gamma-Mg2GeO4
functional: rev-vdW-DF2
electron effective mass: 0.33 mₑ

PbZrO2Se in P4/mmm, tetragonal
functional: PBEsol
average volume per atom: 18.6 Å3/atom

SiO2 in P6222, hexagonal
functional: PBEsol
calculated minimum direct energy gap: 5.747 eV
observed: SiO2 (P42/mnm): optical gap = 8.75 eV (single crystal, 290 K, optical absorption threshold)

Ti3V2N5 in R-3m, rhombohedral, [0001] axis strained uniaxially by +3%
functional: PET-OMAD-S (machine-learned potential)
average volume per atom: 9.0 Å3/atom

LuYAl2O6 in R32, rhombohedral, +1.5% isotropic strain within the (10-10) plane
functional: r2SCAN
remark: doubtful: the cells may differ in a second way, such as a distortion that only some of them made, so their differences needn't come from the stated change
calculated electronic band gap: 5.64 eV

Ta5Hf3C8 in R-3m, rhombohedral
functional: MACE-MPA-0 (machine-learned potential)
single-crystal elastic constant C44: 246.1 GPa

ScNbH2 in Pmmm, orthorhombic
functional: PBEsol
average volume per atom: 11.3 Å3/atom

Pb3Ge2Si in P3m1, trigonal
functional: PBE
average volume per atom: 32.7 Å3/atom